Ga3AlSb2As2 (Cm) by DFT (PBE) (remark: without LO-TO splitting) → ω<sub>max</sub>(Γ) 339 cm^-1
Al<sub>3</sub>Ga<sub>4</sub>N<sub>4</sub>As<sub>3</sub> (Cm, #8) by MACE-MPA-0 (machine-learned potential) (remark: doubtful: it relaxed to a cell whose proportions differ from the given one's by over 8%; without LO-TO splitting) → ω<sub>max</sub>(Γ) 547 cm^-1
Sc<sub>3</sub>NO<sub>3</sub> (R-3m, #166) by MACE-MPA-0 (machine-learned potential) (remark: without LO-TO splitting) → ω<sub>max</sub>(Γ) 652 cm^-1
tantalum phosphide (I4<sub>1</sub>md, #109) by DFT (PBEsol) (remark: without LO-TO splitting) → ω<sub>max</sub>(Γ) 410 cm^-1; vs experimental value: highest zone-centre phonon = 411 cm⁻¹ (single crystal, Raman at room temperature)